{"formula": "HfAg2Zn", "sg": "Fm-3m", "xc": "MACE-MPA-0 (machine-learned potential)", "volume per atom [Å³/atom]": 17.8}
{"formula": "BaNiBr6", "sg": "R-3m, No. 166", "xc": "HSE", "volume per atom [Å³/atom]": 31.4}
{"formula": "CoFeB2", "sg": "Amm2", "xc": "MACE-MPA-0 (machine-learned potential)", "volume per atom [Å³/atom]": 7.8}
{"formula": "Zr3MnO", "sg": "Pm-3m", "case": "-2% uniaxial strain along [110]", "xc": "r2SCAN+rVV10", "volume per atom [Å³/atom]": 17.3}
{"formula": "Ge5SSeTe3", "sg": "R3m", "xc": "MACE-MPA-0 (machine-learned potential)", "remark": "doubtful: it relaxed to a cell whose proportions differ from the given one's by over 8%", "volume per atom [Å³/atom]": 33.3}
{"formula": "alpha-NbPd3", "case": "-1% equibiaxial strain in (110)", "xc": "GGA-PBEsol", "volume per atom [Å³/atom]": 14.8, "experiment": "unstrained NbPd3 (I4/mmm): volume 15.01 Å³/atom (diffraction)"}
{"formula": "TaReS2Se2", "sg": "P3m1", "xc": "r2SCAN+rVV10", "volume per atom [Å³/atom]": 20.0}
{"formula": "Na3BrF2", "sg": "P-3m1, No. 164", "xc": "B1WC", "volume per atom [Å³/atom]": 16.5}
{"formula": "CaMgO2", "sg": "P4/nmm, No. 129", "xc": "r²SCAN", "volume per atom [Å³/atom]": 12.6}
{"formula": "MgScAlO4", "sg": "Imma", "xc": "GGA-PBEsol", "volume per atom [Å³/atom]": 10.7}
{"formula": "orthorhombic AgCNS", "sg": "Pnnm, No. 58", "xc": "GGA-PBEsol", "volume per atom [Å³/atom]": 19.8, "experiment": "volume 20.16 Å³/atom (diffraction)"}
{"formula": "Cu10InSn", "sg": "C2/m", "xc": "HSE12s+SOC", "volume per atom [Å³/atom]": 13.7}
{"formula": "Cs2K2GaI5", "sg": "C2, No. 5", "xc": "GGA-PBEsol", "volume per atom [Å³/atom]": 46.7}
{"formula": "Ta5Mo", "sg": "P4/mmm, No. 123", "xc": "MS-PBEl", "volume per atom [Å³/atom]": 17.3}
{"formula": "chalcopyrite CdSiAs2", "xc": "HISS", "volume per atom [Å³/atom]": 23.6}
{"formula": "Ba3Ca", "sg": "Cmmm, No. 65", "xc": "LDA", "volume per atom [Å³/atom]": 49.2}